compound & space group & case & functional & mean atomic volume [Å3/atom] & experiment \\
\hline
tetragonal CuBr & I4$_{1}$/amd, #141 & - & PBE+D3(BJ) & 23.8 & CuBr (F-43m): volume = 23.03 Å³/atom (diffraction) \\
LiFeP2O7 & P21 & +1.5% biaxial strain in the (001) plane & CHGNet 0.3.0 (machine-learned potential) & 12.5 & unstrained LiFeP2O7 (P21): volume = 11.60 Å³/atom (diffraction) \\
monoclinic Ca$_{2}$SbVO$_{6}$ & P2$_{1}$/c, #14 & - & DFT-PBE & 12.1 & - \\
bcc Au & - & - & PET-MAD-S 1.6 (machine-learned potential) & 17.8 & Au (Fm-3m): volume = 16.88 Å³/atom (293 K, diffraction) \\
trigonal GaB$_{2}$As$_{3}$ & P3m1, #156 & - & MACE-MPA-0 (machine-learned potential) & 16.6 & - \\
rhombohedral ordered Sc$_{0.5}$In$_{0.5}$N & R-3m, #166 & - & optB88-vdW & 12.4 & - \\
SiZrO4 & Cmmm & - & SevenNet-0 (machine-learned potential) & 10.5 & SiZrO4 (I41/amd): volume = 10.94 Å³/atom (diffraction) \\
B3NP2 & P3m1 & - & PET-MAD-S 1.6 (machine-learned potential) & 9.8 & - \\
trigonal CdHgZnS$_{3}$ & P3m1, #156 & +2% (0001) biaxial strain & PBE+D3(BJ) & 23.9 & - \\
monoclinic ordered Ta$_{0.2}$Nb$_{0.8}$N & Cm, #8 & -1% strain applied along the [001] axis & DFT (r2SCAN) & 10.8 & - \\
monoclinic Pt$_{2}$AuAg & P2/m, #10 & +0.75% (001) biaxial strain & DFT-PBE & 16.7 & - \\
orthorhombic ordered PtGe$_{0.5}$Si$_{0.5}$ & Pmn2$_{1}$, #31 & -0.5% (010) biaxial strain & DFT-PBE & 16.1 & - \\
2H-MoTe$_{2}$ & P6$_{3}$/mmc, #194 & +1.5% (0001) biaxial strain & rev-vdW-DF2 & 25.9 & unstrained MoTe2 (P63/mmc): volume = 24.96 Å³/atom (diffraction) \\
tetragonal PbGe & I-4m2, #119 & - & DFT (r2SCAN) & 25.6 & - \\
trigonal ordered In$_{0.75}$Ga$_{0.25}$N & P3m1, #156 & +1.2% (10-10) biaxial strain & DFT-PBE & 15.2 & - \\
NiAs-type TiAs & - & - & PET-OMat-S (machine-learned potential) & 17.8 & - \\
Ba2RuTaO6 & Fm-3m & - & DFT (LDA) & 12.7 & - \\
tetragonal ordered Ga$_{0.6}$Al$_{0.4}$As$_{0.6}$Sb$_{0.4}$ & I-4m2, #119 & +0.75% strain applied along the [110] axis & DFT-PBE & 26.3 & - \\
CGe2Si5 & R3m & - & DFT-PBE & 18.6 & - \\
monoclinic MgSiSe$_{3}$ & Cm, #8 & pressurized to 1.5 GPa & rVV10 & 24.1 & - \\
rhombohedral BaZrO$_{2}$ & R3m, #160 & -1% strain applied along the [0001] axis & PET-MAD-S 1.6 (machine-learned potential) & 20.0 & - \\
hexagonal BaS & P6$_{3}$/mmc, #194 & - & DFT (r2SCAN) & 33.5 & BaS (Fm-3m): volume = 32.58 Å³/atom (diffraction) \\
monoclinic Au$_{5}$Cu$_{3}$Sn$_{8}$ & C2/m, #12 & -0.75% (001) biaxial strain & MACE-MPA-0 (machine-learned potential) & 22.0 & - \\
tetragonal ordered Mg$_{0.5}$Zn$_{0.25}$Cd$_{0.25}$O & P-4m2, #115 & +2% strain applied along the [110] axis & PET-OMat-S (machine-learned potential) & 13.4 & - \\